InBPSb (space group R3m, no. 160) by vdW-DF-C09 (remark: without LO-TO splitting) → highest zone-center phonon frequency 679 cm⁻¹
ZrHfC2 (space group P4/mmm, no. 123) by PET-OMAD-S (machine-learned potential) (remark: without LO-TO splitting) → highest zone-center phonon frequency 548 cm⁻¹
B2 RuAl (space group Pm-3m) by optB86b-vdW (remark: without LO-TO splitting) → highest zone-center phonon frequency 316 cm⁻¹
AlB2-type YB2 (space group P6/mmm) by PET-OMAD-S (machine-learned potential) (remark: without LO-TO splitting) → highest zone-center phonon frequency 620 cm⁻¹
GaBPSb (space group P3m1, no. 156), under 1.5 GPa pressure by GGA-PBEsol (remark: without LO-TO splitting) → highest zone-center phonon frequency 680 cm⁻¹
RuRh (space group R-3m, no. 166) by GGA-PBEsol (remark: without LO-TO splitting) → highest zone-center phonon frequency 216 cm⁻¹
α-ThSi2-type LaSi2 (space group I41/amd), on the lattice of SrSi2 by PET-OMAD-S (machine-learned potential) (remark: without LO-TO splitting) → highest zone-center phonon frequency 398 cm⁻¹
Al2PAs (space group P-4m2, no. 115) by PET-OMAD-S (machine-learned potential) (remark: without LO-TO splitting) → highest zone-center phonon frequency 409 cm⁻¹
TiHfCN (space group P4/mmm, no. 123) by r²SCAN (remark: without LO-TO splitting) → highest zone-center phonon frequency 638 cm⁻¹
NiCuAl (space group P3m1, no. 156) by r²SCAN (remark: without LO-TO splitting) → highest zone-center phonon frequency 350 cm⁻¹
MoRuRhAl (space group P4mm, no. 99) by GGA-PBEsol (remark: without LO-TO splitting) → highest zone-center phonon frequency 338 cm⁻¹
3C-SiC by GGA-PBEsol (remark: without LO-TO splitting) → highest zone-center phonon frequency 788 cm⁻¹ [measured: highest zone-centre phonon 797.5 cm⁻¹ (3C (zinc blende), 292 K, FTIR reflectance)]